formula	space group	method	cell volume per atom [A^3/atom]	measured
FeLaSi2	Cmcm, no. 63	DFT-PBEsol	18	-
Pd2Au2Ag3	C2/m	PET-OMAD-S (machine-learned potential)	16	-
yttria	R-3c, no. 167	DFT-r2SCAN	15	Y2O3 (Ia-3): volume 15.07 Å³/atom (298 K, diffraction)
IrSn	Cmcm	BEEF-vdW	20	IrSn (P63/mmc): volume 19.05 Å³/atom (diffraction)
In2Bi3Sb	P-6m2	DFT-r2SCAN	31	-
hcp Li	P63/mmc	PET-OMat-S (machine-learned potential)	20	volume 21.34 Å³/atom (78 K, diffraction)
Mg2CaSrLi2Si2N6	C2, no. 5	r2SCAN-L	12	-
Ga3AlSb2As2	Amm2	DFT-r2SCAN	26	-